We ran rVV10 on TeSe2 (R-3m) and found that its average volume per atom is 29.0 Å³/atom.

We ran DFT (r2SCAN) on Ga2HfHg (C2/m) and found that its average volume per atom is 18.1 Å³/atom.

Experiment gives BiO4V (Pbcn) a volume of 13.46 Å³/atom (diffraction). When BiO4V (Pbcn) is calculated with MACE-MPA-0 (machine-learned potential), the average volume per atom is 13.7 Å³/atom.

We ran PET-MAD-S 1.6 (machine-learned potential) on NaLi2TeF (P4/mmm) and found that its average volume per atom is 16.8 Å³/atom.

When CuPd12PtTaV (Immm) is calculated with DFT (r2SCAN), the average volume per atom is 14.7 Å³/atom.

We ran r²SCAN+rVV10 on Au2NiZn3 (P4/mmm) and found that its average volume per atom is 14.1 Å³/atom.

When BaCu2Mg (P6_3/mmc) is calculated with DFT (r2SCAN), the average volume per atom is 24.9 Å³/atom.

When Co5Pt4Ni4 (I4/m) is calculated with PET-OMat-S (machine-learned potential), the average volume per atom is 12.4 Å³/atom.